DFT results

PET-MAD-S 1.6 (machine-learned potential) predicts that Cd₂HgSeTe₂ in #156 (+0.75% equibiaxial strain in (0001)) has an energy relative to the unstrained cell of 0.742 meV/atom and a mean in-plane stress, positive in tension of 0.481 GPa.
MACE-MPA-0 (machine-learned potential) gives InAlS3 in R-3c a lowest optical phonon at the zone centre (negative if imaginary) of -79.86 cm⁻¹.
r²SCAN+rVV10 predicts that the iron chloride FeCl₂ in #166 has a density of states within about 0.2 eV of the Fermi level of 0.723 states/eV per atom, a mean Fermi velocity of 1.638 10⁵ m/s, a spin polarisation near the Fermi level of -100 % and a largest spin moment on one atom of 3.610 μB. In experiments on it, the ordered moment is 4.4 μB (hexagonal, for Fe, neutron diffraction).
GGA-PBEsol gives the tantalum niobium silicide Ta₂NbSi₆ in #21 (lattice parameters set to Ta₂NbGe₆ values) a calculated band gap of 0.0 eV.
vdW-DF-cx predicts that rocksalt PbSe has a shear modulus (Hill average) of 30.45 GPa, a Young's modulus (Hill average) of 76.98 GPa, an elastic constant C11 of 139.1 GPa, an elastic constant C12 of 11.99 GPa and an elastic constant C44 of 17.70 GPa. Experiment gives it a shear modulus of 25.4 GPa, a Young's modulus of 65.2 GPa (rock salt, ultrasonic sound velocity), a C11 of 123.7 GPa (300 K), a C12 of 19 GPa (cubic) and a C44 of 15.9 GPa (300 K).
GGA-PBE gives Zn₃SSeTe in #156 (+3% equibiaxial strain in (11-20)) a lattice constant a of 4.158 Å, a lattice constant c of 20.70 Å, a density of 4.783 g/cm³, a mean distance to the nearest neighbour of 2.496 Å, a shortest distance from Se to its first shell of neighbours of 2.511 Å and a longest distance from Se to its first shell of neighbours of 2.549 Å.
GGA-PBE gives TaSbO₅ in #6 a bulk modulus of 177 GPa.
HSE06@PBE gives the rubidium palladium carbide Rb₂PdC₂ in #164 a calculated band gap of 2.5 eV. When Rb2PdC2 (P-3m1) is measured, the optical gap is 2.77 eV (at the absorption edge's inflection point, at an unstated temperature, by diffuse reflectance, on a powder).
GGA-PBEsol predicts that Mn2OSe in R-3m (at 10 GPa) has a volume of 12 Å³/atom.
r²SCAN gives intermetallic MgPtAgGa in #216 a density of states within about 0.2 eV of the Fermi level of 0.291 states/eV per atom and a mean Fermi velocity of 11.19 10⁵ m/s.
PET-OMat-S (machine-learned potential) predicts that Mn3PtNi2Sb3 in P3m1 has a formation energy of -0.3 eV/atom.
GGA-PBE predicts that the hafnium zirconium titanium nitride HfZr₂Ti₃N₆ in #156 (+0.5% equibiaxial strain in (11-20)) has a lattice constant a of 3.143 Å, a lattice constant c of 15.34 Å, a density of 7.478 g/cm³, a mean distance to the nearest neighbour of 2.193 Å, a shortest distance from Hf to its first shell of neighbours of 2.227 Å and a longest distance from Hf to its first shell of neighbours of 2.235 Å.
GGA-PBE gives a 2D slab of WSSe a mean electron effective mass of 0.34 m_e.
GGA-PBE gives Fe2Pt2Co3 in I4/mmm (+3% biaxial strain in the (100) plane, other dimensions held) a calculated band gap of 0.0 eV.
r²SCAN predicts that diamond cubic Si in #227 has a volume of 20 Å³/atom. When it is measured, the volume is 20.02 Å³/atom (298 K, diffraction).
Stillinger-Weber (force field) gives Cd2HgS2Se in P3m1 (-0.8% biaxial strain in the (0001) plane) a volume of 26 Å³/atom.
BLYP predicts that Pb₂GeGa₅ in #156 has a density of states within about 0.2 eV of the Fermi level of 0.425 states/eV per atom.
MS2 predicts that a 2D slab of BiSbS₃ has an ionization energy of 6.0 eV.
GGA-PBE gives HoNiAl9 in P63/mmc a volume of 17 Å³/atom.
GGA-PBE gives a 2D slab of ordered W₀.₅Mo₀.₅SSe an electron affinity of 3.9 eV.
PBE+D3(BJ) gives the barium zirconium telluride BaZrTe₆ in #38 (+0.75% equibiaxial strain in (001)) a lattice constant a of 4.332 Å, a lattice constant b of 4.347 Å, a lattice constant c of 25.93 Å, a density of 6.761 g/cm³, a mean distance to the nearest neighbour of 3.095 Å and a shortest distance from Zr to its first shell of neighbours of 2.927 Å.
r²SCAN gives the lithium iridium oxide Li₈IrO₆ in #148 (under an applied pressure of 2.5 GPa) a volume of 8 Å³/atom.
GGA-PBEsol gives BaAlBO3F2 in P-62c (-1.5% biaxial strain in the (0001) plane) a lattice constant a of 4.805 Å, a lattice constant c of 9.464 Å, a density of 4.582 g/cm³, a mean distance to the nearest neighbour of 1.727 Å, a shortest distance from O to its first shell of neighbours of 1.373 Å and a longest distance from O to its first shell of neighbours of 1.373 Å. As measured, unstrained BaAlBO3F2 (P-62c) has a = 4.888, c = 9.403 Å (single crystal, 296 K, single-crystal X-ray diffraction).
GGA-PBE predicts that GeO₂ in #20 has a calculated smallest direct gap of 3.286 eV. Measurements on GeO2 (rutile, P42/mnm) find a band gap of 4.6 eV.
PBE+D3(BJ) predicts that NaOH in #129 has a density of 2.136 g/cm³, a mean distance to the nearest neighbour of 1.429 Å, a lattice constant a of 4.440 Å, a lattice constant c of 3.155 Å and a mean distance from the Na site to its 4 nearest neighbours of 2.344 Å. In experiments on NaOH (Cmcm), the density is 2.03 g/cm³.
GGA-PBEsol gives Mg4SSe3 in Cm (Cm order with 46% unlike pairs) a formation energy of -1.3 eV/atom.
GW (G0W0 from LDA) predicts that the barium selenide BaSe in #225 (lattice parameters set to BaS values) has a calculated smallest direct gap of 2.856 eV. In experiments on unstrained BaSe (NaCl type, Fm-3m), the smallest direct gap is 3.66 eV (single crystal, 2 K, direct gap at X point).
PET-OMAD-S+D3(BJ) (machine-learned potential) predicts that ordered In₀.₂₅Ga₀.₇₅Se in #8 ([100] axis strained uniaxially by +2.25%) has an energy relative to the unstrained cell of 1.623 meV/atom and a uniaxial stress, positive in tension of 0.904 GPa.
PBEsol+U predicts that huntite-type LaFe₃B₄O₁₂ (+1.5% biaxial (0001) strain at constant perpendicular cell length) (remark: not the ground state) has a largest spin moment on one atom of 4.264 μB.
GGA-PBE predicts that the cobalt gold silicide CoAuSi₂ in #31 ([100] axis strained uniaxially by -2.4%) has a longest distance from Si to its first shell of neighbours of 2.704 Å and a mean transverse strain of 0.951 %.
GGA-PBEsol gives intermetallic IrCu₂Al₃ in #65 (+1.2% equibiaxial strain in (001)) a density of states within about 0.2 eV of the Fermi level of 0.262 states/eV per atom, an energy relative to the unstrained cell of 1.731 meV/atom and a mean in-plane stress, positive in tension of 1.846 GPa.
GGA-PBE gives the strontium ruthenium oxide SrRuO₃ in #74 (under an applied pressure of 5 GPa) (remark: doubtful: it includes the strain energy of another functional's geometry) an enthalpy relative to the Cmcm structure of -24.20 meV/atom.